Simulation summary

FeCo2Si (Fm-3m, #225); PBEsol; magnetic moment: 1.3 μB/atom [lab value: saturation moment per atom 1.48 μB (1.8 K, SQUID magnetometry)]
Rb2MnF6 (Fm-3m, #225), (111) in-plane biaxial strain of +0.8%; optB88-vdW+U; magnetic moment: 0.3 μB/atom
D022 Mn3Ga (I4/mmm); PBEsol; magnetic moment: 0.4 μB/atom [lab value: saturation moment per atom 0.1 μB (D0_22)]
GdTc4Al8 (I4/mmm); PBE+U; magnetic moment: 0.6 μB/atom
MnCo (Pm-3m, #221), +3% biaxial (111) strain at constant perpendicular cell length; LDA; magnetic moment: 2.0 μB/atom
SmOCl (P4/nmm); PBEsol; magnetic moment: 1.7 μB/atom
hcp Ni; WC; magnetic moment: 0.6 μB/atom [lab value: Ni (Fm-3m): saturation moment per atom 0.6 μB (bulk value)]
NiAl2 (Fm-3m), on the lattice of RhAl2; LDA (VWN); magnetic moment: 0.0 μB/atom
Li2NiOF2 (P4/nmm, #129); PBE+U; magnetic moment: 0.0 μB/atom
Fe2Pb (P63/mmc); PBEsol; magnetic moment: 1.5 μB/atom
cubic SrVO3 (Pm-3m); r2SCAN (remark: doubtful); magnetic moment: 0.2 μB/atom
EuGe2 (P6/mmm, #191), (0001) in-plane biaxial strain of +3%; r2SCAN; magnetic moment: 2.3 μB/atom